Computed values

Task: estimate the r2SCAN meta-GGA result for Ta2V (I4/mmm) (remark: without LO-TO splitting).
Answer: maximum zone-center phonon frequency (no LO-TO splitting) 219 cm-1

Task: estimate the MACE-MPA-0 (machine-learned potential) result for Mo1 Ta4 (#166) (remark: without LO-TO splitting).
Answer: maximum zone-center phonon frequency (no LO-TO splitting) 177 cm-1

Q: What does GGA-PBEsol give for Al2 As1 In3 N4 (#160) (-1% biaxial strain in the (10-10) plane) (remark: without LO-TO splitting)?
A: The maximum zone-center phonon frequency (no LO-TO splitting) is 724 cm-1.

Q: What does GGA-PBEsol give for Ni1 Ru1 Ti1 Zn1 (#47) (remark: without LO-TO splitting)?
A: The maximum zone-center phonon frequency (no LO-TO splitting) is 275 cm-1.

Task: estimate the HSE06 hybrid DFT result for Hg2 In2 Sr1 (#139) (remark: without LO-TO splitting).
Answer: maximum zone-center phonon frequency (no LO-TO splitting) 123 cm-1

Q: What does GGA-PBEsol give for ZnGeN2 (I-42d) (+1% biaxial strain in the (001) plane, other dimensions held) (remark: without LO-TO splitting)?
A: The maximum zone-center phonon frequency (no LO-TO splitting) is 728 cm-1.
Experiment gives unstrained ZnGeN2 (Pna21) a highest zone-centre phonon of 785.9 cm⁻¹ (single crystal, polarized micro-Raman).

Task: estimate the SevenNet-l3i5 (machine-learned potential) result for Cd1 F6 Ru1 (#148) (remark: without LO-TO splitting).
Answer: maximum zone-center phonon frequency (no LO-TO splitting) 580 cm-1

Q: What does r2SCAN meta-GGA give for Ni2 Te1 Y2 (#187) (+2% biaxial strain in the (0001) plane) (remark: without LO-TO splitting)?
A: The maximum zone-center phonon frequency (no LO-TO splitting) is 209 cm-1.

Q: What does GFN1-xTB (tight binding) give for Mo2 S5 Te1 W1 (#156) (+1% biaxial strain in the (0001) plane) (remark: doubtful: it relaxed to a cell whose proportions differ from the given one's by over 8%; without LO-TO splitting)?
A: The maximum zone-center phonon frequency (no LO-TO splitting) is 439 cm-1.

Task: estimate the PET-MAD-S 1.6+D3(BJ) (machine-learned potential) result for diindium trisulfide (#167) (+0.5% biaxial strain in the (10-10) plane) (remark: without LO-TO splitting).
Answer: maximum zone-center phonon frequency (no LO-TO splitting) 351 cm-1
Experimentally, unstrained In2S3 (tetragonal defect spinel, I41/amd) has a highest zone-centre phonon of 367 cm⁻¹ (Raman scattering).

Q: What does GGA-PBEsol give for K2GeF2Cl4 (I4/mmm) (remark: without LO-TO splitting)?
A: The maximum zone-center phonon frequency (no LO-TO splitting) is 594 cm-1.

Q: What does PET-OMat-S (machine-learned potential) give for L10 AuCu (#123) (-0.8% uniaxial strain along [001]) (remark: without LO-TO splitting)?
A: The maximum zone-center phonon frequency (no LO-TO splitting) is 188 cm-1.

Task: estimate the MEAM (force field) result for Ni1 Pt7 (#225) (remark: without LO-TO splitting).
Answer: maximum zone-center phonon frequency (no LO-TO splitting) 204 cm-1

Q: What does GGA-PBEsol give for C1 Ge2 (#119) (remark: without LO-TO splitting)?
A: The maximum zone-center phonon frequency (no LO-TO splitting) is 633 cm-1.

Q: What does r2SCAN+D3(BJ) give for Se6 Sn1 Ta1 Ti1 (#156) (remark: without LO-TO splitting)?
A: The maximum zone-center phonon frequency (no LO-TO splitting) is 301 cm-1.

Q: What does HSE06 hybrid DFT give for Ag1 Cl6 Rb2 Sc1 (#225) (remark: without LO-TO splitting)?
A: The maximum zone-center phonon frequency (no LO-TO splitting) is 302 cm-1.